DFT results

Calculations on CO2 in P6222 with PBEsol yield a ρ_calc of 3.023 g/cc, an average nearest-neighbour interatomic distance of 1.386 angstrom, a unit cell dimension a of 4.251 angstrom, a cell parameter along the c axis of 4.633 angstrom and an average distance between C and its 4 nearest neighbours of 1.386 angstrom. In experiments on CO2 (solid, Pa-3), the density is 1.56 g/cm³ (solid).
With PBEsol, we obtain for the point defect Sb_Si (site 2 of 6) in trigonal ordered Si0.5Ge0.5 in P3m1 (1/18 substitution) a unit cell dimension a of 3.955 angstrom, a cell parameter along the c axis of 19.32 angstrom, an average of the 4 shortest interatomic distances from the doping site of 2.616 angstrom and a volume change per atom of 1.740 %.
Calculations on the point defect Si_Al in fcc Al (1/27 substitution) with PBE yield a density of states within about 0.4 eV of the Fermi energy of 0.427 states/eV per atom.
With HSE06@PBE, we obtain for the (0001) surface of β-Ge3N4 in P63/m (4.7 Å film) a calculated electronic band gap of 1.25 eV.
With PBEsol, we obtain for the tetragonal Ca2Sb(100) surface in I4/mmm (thickness t = 4.7 Å) an average nearest-neighbour interatomic distance of 3.091 angstrom, a vertical distance between the film's topmost and bottommost nuclei of 3.690 angstrom and a shortest interatomic distance d_min of 3.049 angstrom.
Calculations on the orthorhombic TiNiSi2(001) surface in Pmmn (thickness t = 14.5 Å) with r2SCAN yield a workfunction of 3.54 eV.
Calculations on trigonal In2CO in P3m1 with r2SCAN yield a density of states within about 0.2 eV of the Fermi energy of 0.175 states/eV per atom.
With HSEsol, we obtain for ilmenite-type MgGeO3 in R-3 a calculated electronic band gap of 5.66 eV. In experiments on MgGeO3 (Pbca), the optical gap is 5.68 eV (polycrystal, 295 K, diffuse reflectance).
With PBE, we obtain for hexagonal TaSi2 a density of states within about 0.4 eV of the Fermi energy of 0.298 states/eV per atom.
With optB88-vdW, we obtain for α-Zr a density of states within about 0.2 eV of the Fermi energy of 1.024 states/eV per atom.
With PBE, we obtain for the (001) surface of MoAl12 in Im-3 (7.5 Å film) a workfunction of 4.06 eV.
With PBEsol, we obtain for Hf3CN2 in P21/m a density of states within about 0.4 eV of the Fermi energy of 0.252 states/eV per atom.
With PBEsol, we obtain for monoclinic Sc2InGaSi4O14 in C2 an average distance between In and its 6 nearest neighbours of 2.153 angstrom and an average distance between Ga and its 6 nearest neighbours of 2.027 angstrom.
With HSE06@PBE, we obtain for a 2D sheet of rhombohedral CdP2SnS6 in R-3 (3 ML) a calculated electronic band gap of 2.25 eV.
Calculations on the trigonal ordered Sc0.5Ga0.5N(11-20) surface in P3m1 (thickness t = 8.5 Å) with PBE yield a valence band maximum below the vacuum level of 4.34 eV.
Calculations on the (001) surface of diamond cubic Si in Fd-3m (10.9 Å film, hydrogen-capped) with PBEsol yield a conduction band minimum below the vacuum level of 3.91 eV.